Calculated properties

fcc Cu
functional: RPBE
stiffness matrix element C44: 70.58 GPa
VRH Poisson's ratio: 0.335
longitudinal sound velocity v_l (polycrystalline): 4.656 km s⁻¹
polycrystalline transverse sound velocity: 2.321 km s⁻¹
Debye temperature derived from elastic moduli: 334.2 K
measured: C44 = 75.3 GPa, Poisson's ratio = 0.35 (298 K), longitudinal speed of sound = 4.62 km/s (ultrasonic), transverse speed of sound = 2.27 km/s (approximate), Debye temperature = 340 K (fcc)

face-centered cubic Pt
functional: r²SCAN
stiffness matrix element C44: 59.44 GPa
VRH Poisson's ratio: 0.409
longitudinal sound velocity v_l (polycrystalline): 4.027 km s⁻¹
polycrystalline transverse sound velocity: 1.577 km s⁻¹
Debye temperature derived from elastic moduli: 214.2 K
measured: C44 = 76.5 GPa (single crystal, 300 K), Poisson's ratio = 0.39 (fcc, 293 K), longitudinal speed of sound = 4.15 km/s, transverse speed of sound = 1.67 km/s (298 K), Debye temperature = 225 K (average value)

4H-ZnS, P63mc starting geometry (form 1)
functional: Stillinger-Weber (force field)
stiffness matrix element C44: 20.51 GPa
energy relative to wurtzite: 0.00 meV atom⁻¹

TiSn4S10 (P-3m1)
functional: MACE-MPA-0+D3(BJ) (machine-learned potential)
stiffness matrix element C44: 13.22 GPa
VRH Poisson's ratio: 0.254

MgPb3S4 (R-3m)
functional: PET-MAD-S 1.6 (machine-learned potential)
stiffness matrix element C44: 41.42 GPa

AlInPSb (P3m1)
functional: PET-OMat-S (machine-learned potential)
stiffness matrix element C44: 22.03 GPa
VRH Poisson's ratio: 0.293
Vickers hardness (empirical model): 3.655 GPa
longitudinal sound velocity v_l (polycrystalline): 4.354 km s⁻¹
polycrystalline transverse sound velocity: 2.354 km s⁻¹
Debye temperature derived from elastic moduli: 257.6 K

Sc3GaZn2O8 (R-3m)
functional: MACE-MPA-0 (machine-learned potential)
stiffness matrix element C44: 61.42 GPa
VRH Poisson's ratio: 0.311
longitudinal sound velocity v_l (polycrystalline): 7.446 km s⁻¹
polycrystalline transverse sound velocity: 3.897 km s⁻¹
Debye temperature derived from elastic moduli: 568.1 K

AlRu3 (Fm-3m)
functional: LDA
stiffness matrix element C44: 99.29 GPa
VRH Poisson's ratio: 0.440

HfSiC2 (R3m)
functional: PET-OMAD-S (machine-learned potential)
stiffness matrix element C44: 21.78 GPa
VRH Poisson's ratio: 0.351
longitudinal sound velocity v_l (polycrystalline): 5.697 km s⁻¹
polycrystalline transverse sound velocity: 2.726 km s⁻¹
Debye temperature derived from elastic moduli: 387.8 K

FeCo5Pd2 (P3m1)
functional: EAM (force field)
stiffness matrix element C44: 51.76 GPa

InAl2As3 (P3m1), on the lattice of InAl2Sb3
functional: PBEsol
stiffness matrix element C44: 24.13 GPa
VRH Poisson's ratio: 0.020
longitudinal sound velocity v_l (polycrystalline): 3.843 km s⁻¹
polycrystalline transverse sound velocity: 2.690 km s⁻¹
Debye temperature derived from elastic moduli: 276.8 K

HgMg5S6 (P3m1)
functional: PET-OMat-S (machine-learned potential)
stiffness matrix element C44: 18.01 GPa
VRH Poisson's ratio: 0.345
longitudinal sound velocity v_l (polycrystalline): 5.109 km s⁻¹
polycrystalline transverse sound velocity: 2.488 km s⁻¹
Debye temperature derived from elastic moduli: 289.6 K

L10 FeNi (P4/mmm)
functional: PET-OMat-S (machine-learned potential)
stiffness matrix element C44: 121.8 GPa
VRH Poisson's ratio: 0.287
longitudinal sound velocity v_l (polycrystalline): 5.787 km s⁻¹
polycrystalline transverse sound velocity: 3.161 km s⁻¹
Debye temperature derived from elastic moduli: 469.2 K
measured: FeNi (alloy, Fm-3m): Debye temperature = 419 K (from elastic constants, from low-temperature single-crystal elastic constants)

TiS2 (I-42d)
functional: MACE-MPA-0 (machine-learned potential)
stiffness matrix element C44: 9.00 GPa
VRH Poisson's ratio: 0.227
longitudinal sound velocity v_l (polycrystalline): 3.333 km s⁻¹
polycrystalline transverse sound velocity: 1.980 km s⁻¹
Debye temperature derived from elastic moduli: 216.6 K
measured: TiS2 (P-3m1): Debye temperature = 234 K (calorimetric, from T^3 term below 7 K, low-temperature heat capacity)

SnPbS2 (R-3m)
functional: LDA
stiffness matrix element C44: 58.33 GPa

Pd2MnBa (P4/mmm)
functional: SevenNet-l3i5 (machine-learned potential)
stiffness matrix element C44: 23.58 GPa
VRH Poisson's ratio: 0.364

Cd2Hg2S3Se (P3m1)
functional: Stillinger-Weber (force field)
stiffness matrix element C44: 26.91 GPa
VRH Poisson's ratio: 0.294
longitudinal sound velocity v_l (polycrystalline): 3.974 km s⁻¹
polycrystalline transverse sound velocity: 2.147 km s⁻¹
Debye temperature derived from elastic moduli: 241.8 K

VAlO3 (Pm-3m)
functional: PBEsol
stiffness matrix element C44: 93.33 GPa
maximum atom-resolved spin moment: 2.124 μ_B
VRH Poisson's ratio: 0.271
longitudinal sound velocity v_l (polycrystalline): 8.896 km s⁻¹
polycrystalline transverse sound velocity: 4.990 km s⁻¹
Debye temperature derived from elastic moduli: 788.1 K

Co4PtFe3 (P4/mmm)
functional: MACE-MPA-0 (machine-learned potential)
stiffness matrix element C44: 135.9 GPa
VRH Poisson's ratio: 0.329

AlFeLa2O6 (R-3)
functional: SevenNet-l3i5 (machine-learned potential)
stiffness matrix element C44: 68.92 GPa

wurtzite InSb
functional: RPBE
remark: doubtful
stiffness matrix element C44: 15.10 GPa
VRH Poisson's ratio: 0.269
Vickers hardness (empirical model): 2.688 GPa
longitudinal sound velocity v_l (polycrystalline): 3.294 km s⁻¹
polycrystalline transverse sound velocity: 1.853 km s⁻¹
Debye temperature derived from elastic moduli: 182.8 K
measured: InSb (F-43m): longitudinal speed of sound = 3.59 km/s (293 K), transverse speed of sound = 1.91 km/s (293 K), Debye temperature = 205 K (from elastic constants, ultrasonic elastic constants at low temperature); InSb (sphalerite, F-43m): Poisson's ratio = 0.27, Vickers hardness = 220 kgf/mm² (square pyramid, H50)

GaIn3S6 (R3)
functional: MACE-MPA-0 (machine-learned potential)
stiffness matrix element C44: 15.61 GPa
VRH Poisson's ratio: 0.373
longitudinal sound velocity v_l (polycrystalline): 4.748 km s⁻¹
polycrystalline transverse sound velocity: 2.135 km s⁻¹
Debye temperature derived from elastic moduli: 257.2 K

Sn3P4 (P63/m)
functional: PBE
stiffness matrix element C44: 13.23 GPa

NbTaN2 (P3m1)
functional: SevenNet-0 (machine-learned potential)
stiffness matrix element C44: 27.42 GPa
VRH Poisson's ratio: 0.393
longitudinal sound velocity v_l (polycrystalline): 5.397 km s⁻¹
polycrystalline transverse sound velocity: 2.266 km s⁻¹
Debye temperature derived from elastic moduli: 321.8 K

CoCu2Ag (P-6m2)
functional: EAM (force field)
stiffness matrix element C44: 26.31 GPa
VRH Poisson's ratio: 0.382
longitudinal sound velocity v_l (polycrystalline): 4.208 km s⁻¹
polycrystalline transverse sound velocity: 1.836 km s⁻¹
Debye temperature derived from elastic moduli: 260.5 K

SiGe (R-3m)
functional: Tersoff (force field)
stiffness matrix element C44: 48.97 GPa

GdTlSeTe (R3m)
functional: MACE-MPA-0 (machine-learned potential)
stiffness matrix element C44: 18.59 GPa
VRH Poisson's ratio: 0.249
longitudinal sound velocity v_l (polycrystalline): 2.748 km s⁻¹
polycrystalline transverse sound velocity: 1.588 km s⁻¹
Debye temperature derived from elastic moduli: 163.3 K

Cu5Ca (P6/mmm)
functional: CHGNet 0.3.0 (machine-learned potential)
stiffness matrix element C44: 31.11 GPa
VRH Poisson's ratio: 0.336
longitudinal sound velocity v_l (polycrystalline): 4.421 km s⁻¹
polycrystalline transverse sound velocity: 2.197 km s⁻¹
Debye temperature derived from elastic moduli: 296.7 K

NiIr (P4/mmm), same cell size and shape as CoNi
functional: r²SCAN
stiffness matrix element C44: 276.3 GPa
maximum atom-resolved spin moment: 0.000 μ_B
VRH Poisson's ratio: 0.333
longitudinal sound velocity v_l (polycrystalline): 6.890 km s⁻¹
polycrystalline transverse sound velocity: 3.448 km s⁻¹
Debye temperature derived from elastic moduli: 523.8 K

Zn6SeTe5 (P3m1)
functional: Stillinger-Weber (force field)
stiffness matrix element C44: 21.96 GPa
VRH Poisson's ratio: 0.325
longitudinal sound velocity v_l (polycrystalline): 4.007 km s⁻¹
polycrystalline transverse sound velocity: 2.041 km s⁻¹
Debye temperature derived from elastic moduli: 225.9 K

hexagonal diamond Si (P63/mmc)
functional: PET-OMAD-S (machine-learned potential)
stiffness matrix element C44: 41.03 GPa

langasite-type Sr3Ga3Si2TaO14
functional: SevenNet-l3i5+D3(BJ) (machine-learned potential)
stiffness matrix element C44: 49.43 GPa
VRH Poisson's ratio: 0.303
longitudinal sound velocity v_l (polycrystalline): 5.641 km s⁻¹
polycrystalline transverse sound velocity: 3.000 km s⁻¹
Debye temperature derived from elastic moduli: 420.9 K